Calculated properties

Crystal  Symmetry  Functional  Bulk modulus [GPa]  experiment
Ag2AlGaTe4  I-4  PW91  46  -
silver indium sulfide  #12  DFT (PBEsol)  83  AgInS2 (chalcopyrite, I-42d): bulk modulus = 54.1 GPa
SrPbZrTiO$_{6}$  #25  DFT (PBE)  102  -
YInAlGaO6  R3  r2SCAN meta-GGA  171  -
CdMgZn$_{2}$Se$_{2}$Te$_{2}$  #35  DFT (PBE)  44  -
In$_{6}$N$_{5}$P  #156  PET-OMat-S (machine-learned potential)  102  -
HgTe  F-43m  DFT (PBEsol)  42  bulk modulus = 42.3 GPa
MoCr$_{3}$B$_{4}$  #38  MACE-MPA-0 (machine-learned potential)  316  -
Zn$_{4}$TeSe$_{3}$  #215  DFT (PBE)  52  -
Zn$_{3}$AlGaO$_{6}$  #6  SevenNet-l3i5 (machine-learned potential)  161  -
CoNiCu$_{2}$  #8  EAM (force field)  141  -
PdAuSn8  C222  PET-OMAD-S (machine-learned potential)  61  -
CoPdGeSi  P4mm  DFT (PBE)  153  -
Si$_{2}$Ge$_{5}$C  #111  DFT (PBE)  82  -
GeCr2SiTe6  R3  MACE-MPA-0+D3(BJ) (machine-learned potential)  29  -
IrCoSi$_{2}$  #4  MACE-MPA-0 (machine-learned potential)  268  -